crystal	symmetry	theory	computed VBM–CBM gap [eV]	observed
HfNi3	I4/mmm	r2SCAN	0.00	-
Na2ZnSiSe4	I-42m, No. 121	r2SCAN	2.52	-
V-Ru compound VRu3	P6_3/mmc, No. 194	r2SCAN	0.00	-
SrFe2OS2	Pmmn, No. 59	HSE06	2.46	-
Bi3SbTe6	R-3m	HSE06	0.76	-
GdFeO3-type barium zirconium sulfide	-	HSE06	1.80	band gap 1.88 eV (powder, diffuse reflectance)
ordered Hf0.5Zr1.5Pd	P4mm, No. 99	r2SCAN	0.00	-
Ba4Zn4Ge19 (barium zinc germanide)	I-43m, No. 217	HSE06	0.57	-